Q: What does optB86b-vdW give for a Pb substitutional on Ti in O2Ti-II (site fraction 1/8)?
A: The calculated widest band gap in the vicinity of the Fermi level is 2.070 eV and the calculated E_gap (HOMO-LUMO) is 2.070 eV.
When O2Ti (Pbcn) is measured, the band gap is 3.18 eV (powder, nanostructure, valence-loss EELS and UV-VIS diffuse reflectance).

Task: estimate the PBEsol result for a Rh substitutional on Ca in cubic CaO3Si perovskite (site fraction 1/8).
Answer: calculated widest band gap in the vicinity of the Fermi level 2.432 eV and calculated E_gap (HOMO-LUMO) 0.450 eV

Q: What does r2SCAN give for a Zr substitutional on Sr in cubic O3SrTi (space group Pm-3m) (12.5% Zr substitution) (remark: doubtful: the moment doesn't fit the electron count, so bands are partly filled on this k-mesh)?
A: The calculated widest band gap in the vicinity of the Fermi level is 2.537 eV and the calculated E_gap (HOMO-LUMO) is 0.000 eV.
As measured, undoped O3SrTi (Pm-3m) has a band gap of 3.2 eV (bulk).

Q: What does RS-DDH give for a Hg substitutional on Al (site 1 of 2) in Al2Ga3N4P (space group Cm) (site fraction 1/6)?
A: The calculated widest band gap in the vicinity of the Fermi level is 0.447 eV and the calculated E_gap (HOMO-LUMO) is 0.000 eV.

Task: estimate the DSH result for a Sc substitutional on vanadium in α-O5V2 (space group Pmmn) (site fraction 1/8).
Answer: calculated widest band gap in the vicinity of the Fermi level 4.136 eV, calculated E_gap (HOMO-LUMO) 4.136 eV, net spin magnetisation per cell 2 Bohr magnetons and maximum spin magnetic moment on a single atom 1.472 Bohr magnetons
When undoped O5V2 (orthorhombic layered (Pmmn)) is measured, the optical gap is 2.3 eV (single crystal, 300 K, transmission EELS).

Task: estimate the PBEsol result for a neutral Li-site vacancy in CsLiMgS2 (space group I-4m2) (calculated in a cell of 25 atoms).
Answer: calculated widest band gap in the vicinity of the Fermi level 3.244 eV and calculated E_gap (HOMO-LUMO) 0.000 eV

Q: What does AM05 give for neutral Cu in an interstitial position in Bi4Pb7Se13 (space group P-1) (calculated in a cell of 48 atoms)?
A: The calculated widest band gap in the vicinity of the Fermi level is 0.597 eV and the calculated E_gap (HOMO-LUMO) is 0.000 eV.
When undoped Bi4Pb7Se13 (monoclinic, C2/m) is measured, the band gap is 0.29 eV.

Task: estimate the HSE06 result for a Li substitutional on Si in O2Si (space group I-42d) (12.5% Li substitution) (remark: doubtful: the cell isn't fully relaxed).
Answer: calculated widest band gap in the vicinity of the Fermi level 4.486 eV, calculated E_gap (HOMO-LUMO) 0.374 eV, net spin magnetisation per cell 3 Bohr magnetons and maximum spin magnetic moment on a single atom 0.568 Bohr magnetons
In the lab, undoped O2Si (phase not stated) shows a band gap of 9.2 eV.